First-principles data

TaVMoP3 in P-6, #174 | GGA-PBEsol | volume 14.2 Å³ per atom
rock-salt KF | PET-OMAD-S (machine-learned potential) | volume 18.7 Å³ per atom [measured: volume 19.11 Å³/atom (diffraction)]
spinel MgRh2O4 in Fd-3m, #227 | PET-MAD-S 1.6 (machine-learned potential) | volume 11.1 Å³ per atom [measured: volume 11.08 Å³/atom (diffraction)]
CaGaSiH in P3m1, #156, -1.5% biaxial strain parallel to (0001) | r²SCAN | volume 16.7 Å³ per atom [measured: unstrained CaGaSiH (P3m1): volume 17.26 Å³/atom (diffraction)]